C16H10N4 (C2): calculated and measured properties

Volume
- calculated, r²SCAN+rVV10: 9.25 Å³/atom
- experiment: 9.84 Å³/atom (163 K, diffraction)